Simulation summary

TlCdAsBr6 (P312) | r2SCAN+rVV10 | hole mass (in the ab plane) 1.8 m_e | hole mass (along c) 1.5 m_e
BiCuO(AsO4) (P-1) | r2SCAN+U | sizes of spin moments (with spin-orbit coupling, Cu) 0.73 μB
MgS2O6F2 (P-3) | r2SCAN+rVV10 | mean Bader basin volume (Mg) 4.6 Å³ | mean Bader basin volume (S) 3.5 Å³ | mean Bader basin volume (O) 16.1 Å³ | mean Bader basin volume (F) 14.8 Å³
EuAl2Si2 (P-3m1) | r2SCAN | magnetisation 0.75 T | spin polarisation at Fermi level 71 %; vs experiment: saturation moment per atom = 1.4 μB (single crystal, in a saturating field, 2 K, SQUID magnetisation)
TiSnTe6 (C2/m) | r2SCAN+rVV10 | theoretical least direct gap 0.58 eV | theoretical band gap with spin-orbit coupling 0.39 eV
FeCo2Ni (I-4m2) | r2SCAN | states at the Fermi level per eV per atom of its element (Fe 3d) 0.36 | states at the Fermi level per eV per atom of its element (Co 3d) 0.68 | states at the Fermi level per eV per atom of its element (Ni 3d) 0.61
MgIr4ZnGa2 (P4/mmm) | r2SCAN | absorption of a small sphere in water (400 to 700 nm) 17 μm²/μm³ | absorption of a small sphere in water (700 to 1350 nm) 9.7 μm²/μm³
CaInGaSn (Pmmm) | r2SCAN | permittivity at 633 nm (ε1) -24 | permittivity at 633 nm (ε2) 19